LAK gives a sheet of GeSe an electron affinity χ of 4.0 eV. LDA gives Mg₄Te₃Se in P4̄3m a volume per atom of 31 Å3/atom. LDA gives ZnCd₂Te₃ in Imm2 a bulk modulus B0 of 48 GPa. SevenNet-l3i5 (machine-learned potential) gives NiRuGe₄ in R3̄m a bulk modulus B0 of 130 GPa. PBE predicts that AlSc₂Y₃N₆ in P3m1 (-1.2% uniaxial strain parallel to [112̄0]) has a theoretical Eg of 0.2 eV. PBEsol gives SiGe in R-3m (+3% uniaxial strain along [11-20], other dimensions held) (remark: without LO-TO splitting) a highest-frequency Γ mode without LO–TO splitting of 468 cm⁻¹. Experimentally, Si0.5Ge0.5 (diamond-type random alloy, Fd-3m) has a highest zone-centre phonon of 490 cm⁻¹ (film, 300 K, Raman scattering). r²SCAN gives InBP₂ in P4̄m2 a lowest zone-centre optic mode frequency (negative when imaginary) of 128.9 cm⁻¹. PBEsol gives VMoNb₂O₈ in Pm (+2% uniaxial strain parallel to [100]) an electronic density of states near the Fermi level (within about 0.4 eV) of 0.511 states/eV per atom, a spin polarization around the Fermi energy of 17.90 %, a highest spin moment of any atom of 1.363 μ_B, a total energy per atom referenced to zero strain of 1.993 meV per atom and a σ_uniaxial (tensile > 0) of 3.089 GPa. PET-OMAD-S (machine-learned potential) predicts that YRbS₂ in R3̄m ((112̄0) biaxial strain, ε∥ = +2%, ε⊥ = 0) has a total energy per atom referenced to zero strain of 6.672 meV per atom and an average of the two in-plane principal stresses (tension taken as positive) of 1.963 GPa. PBEsol gives GaInN₂ in Cm a volume per atom of 13 Å3/atom. PBE predicts that GeC₂O₆ in C2 has a ΔHf of -1.1 eV atom⁻¹. PBE gives t-ZrO₂ ((001) biaxial strain, ε∥ = +3%, ε⊥ = 0) a total energy per atom referenced to zero strain of 32.31 meV per atom and an average of the two in-plane principal stresses (tension taken as positive) of 14.50 GPa. PBE gives BaNi9Sb5 in P63/mmc a total magnetic moment per atom of 0.0 Bohr magnetons per atom. PET-OMAD-S+D3(BJ) (machine-learned potential) gives In₂ZnSe₄ in Aem2 a volume per atom of 25 Å3/atom. When In2ZnSe4 (I-4) is measured, the volume is 26.60 Å³/atom (diffraction). PBE gives BaPbSn2O6 in P4/mmm (-3% uniaxial strain along [110]) a total energy per atom referenced to zero strain of 9.181 meV per atom and a σ_uniaxial (tensile > 0) of -6.694 GPa. MACE-MPA-0 (machine-learned potential) predicts that RuFe in Pm3̄m (remark: without LO-TO splitting) has a highest-frequency Γ mode without LO–TO splitting of 175 cm⁻¹. PBE gives ScLiAs₂O₇ in C2 (remark: doubtful) a hole conductivity effective mass (directional harmonic mean) of 3.832 mₑ. LDA predicts that CuAu I (under biaxial strain of +0.5% in the (001) plane) (remark: doubtful) has an average vF of 9.542 10⁵ m/s and a total energy per atom referenced to zero strain of 0.465 meV per atom. PW91 gives Cs2Sn2Cl3Br3 in P4mm a theoretical lowest direct bandgap of 0.647 eV. Experimentally, CsSnCl1.5Br1.5 (alloy, Pm-3m) has a band gap of 2.26 eV (diffuse reflectance). PBE gives GeSnO4 in P21/c (+0.8% biaxial strain in the (001) plane) a longest Sn–X distance (X = first-shell neighbor) of 2.099 angstrom and a strain along the (001) plane normal of -0.548 %. LDA gives Ga₂PAs in P4̄m2 (in the unit cell of In₂PAs) a bulk modulus B0 of 22 GPa. PBE predicts that K₃CsCl₄ in Pm3̄m (under biaxial strain of +1.6% in the (001) plane) has a total energy per atom referenced to zero strain of 1.658 meV per atom and an average of the two in-plane principal stresses (tension taken as positive) of 0.519 GPa. PBE predicts that Sn₈CuAg in C222 has an electronic density of states near the Fermi level (within about 0.2 eV) of 0.444 states/eV per atom. PET-MAD-S 1.6 (machine-learned potential) predicts that CuSnPF in P4/mmm (shear strain of +4.5% between the [001] and [100] directions) has a total energy per atom referenced to zero strain of 2.047 meV per atom and a shear stress of 0.849 GPa. r²SCAN gives TiHf₂O₆ in P3̄m1 (in the unit cell of Hf₂ZrO₆) a mean nearest-neighbor separation of 2.151 angstrom and a mean distance d_avg of the 8 nearest atoms from the Ti site of 2.147 angstrom. RPBE predicts that CoCu in Pmmn has a ΔHf of 0.1 eV atom⁻¹. PBEsol gives Ti₂SrBaO₆ in Fm3̄m (under biaxial strain of -0.75% in the (111) plane) a lattice parameter a of 7.858 angstrom, a theoretical density of 5.705 g/cm3, a mean nearest-neighbor separation of 2.125 angstrom, a minimum first-shell distance around Sr of 2.767 angstrom, a longest Sr–X distance (X = first-shell neighbor) of 2.789 angstrom and a strain along the (111) plane normal of 0.461 %. PBEsol predicts that Ti₂PbBaO₆ in Pmm2 (under biaxial strain of +1.6% in the (010) plane) has a volume per atom of 13 Å3/atom. rev-vdW-DF2 predicts that Pb₇GeO₈ in Cm (under biaxial strain of +2% in the (001) plane) has a theoretical Eg of 1.1 eV. PET-OMAD-S (machine-learned potential) predicts that CdBaS₂ in R3̄m (pressure: 6 GPa) has a volume per atom of 23 Å3/atom. Experimentally, CdBaS2 (Pnma) at ambient pressure has a volume of 26.38 Å³/atom (diffraction). PBEsol predicts that ZnAu₄La₂Ge in R3̄m has a volume per atom of 21 Å3/atom. LDA predicts that ScZn₂CuSe₄ in I4̄2m has a volume per atom of 22 Å3/atom.